Simulation summary

1. ScNiP in Pnma, #62: HSE06 theoretical electronic band gap 0.00 eV
2. RbCoO2 in Pna2_1, #33: HSE06 magnetic moment per atom 0.00 μ_B/atom
3. PmNiO3 in P2_1/m, #11: r²SCAN+U mean atomic volume 11.2 A^3/atom
4. Pd2Ga in P6/mmm: r2SCAN formation enthalpy -0.20 eV per atom [experiment: Pd2Ga (Pnma): formation enthalpy = -193.2 kJ/mol (powder, direct synthesis calorimetry)]
5. GePH in P2_13, #198: r2SCAN magnetic moment per atom 0.00 μ_B/atom
6. Ti4FeSiSb2 in I4/mcm, #140: PBE theoretical density 6.42 g/cm3, energy above the lowest-energy combination of other phases 63 meV atom⁻¹, E_coh per atom 5.05 eV per atom, density of states at the Fermi energy 0.73 per eV per atom
7. AuOBr in P2_1/c, #14: r²SCAN+D4 theoretical minimum vertical gap of the isolated monolayer minus its band gap 0.00 eV, ionisation energy of a free-standing layer 7.07 eV, vacuum-level shift from one side of a freestanding layer to the other 0.00 eV, theoretical bulk-to-monolayer band-gap widening 0.13 eV, net magnetic moment per unit area of a freestanding monolayer 0 μB per nm²
8. BeP2O6 (beryllium metaphosphate) in C2/m, #12: HSE06 theoretical electronic band gap 8.18 eV
9. ThRu3Si2 in P6/mmm, #191: r2SCAN theoretical density 10.00 g/cm3, energy above the lowest-energy combination of other phases 56 meV atom⁻¹, E_coh per atom 6.47 eV per atom, density of states at the Fermi energy 0.52 per eV per atom
10. Co5Pt4H in I-4m2: r2SCAN mean atomic volume 12.1 A^3/atom
11. Pt5Al3 in Cmmm, #65: PBE theoretical density 14.72 g/cm3, energy above the lowest-energy combination of other phases 4 meV atom⁻¹, E_coh per atom 5.65 eV per atom, density of states at the Fermi energy 0.32 per eV per atom [experiment: Pt5Al3 (Pbam): density = 15.342 g/cm³ (X-ray)]
12. CaHf3Se6Cl2 in R-3m, #166: r²SCAN+rVV10 mean atomic volume 25.8 A^3/atom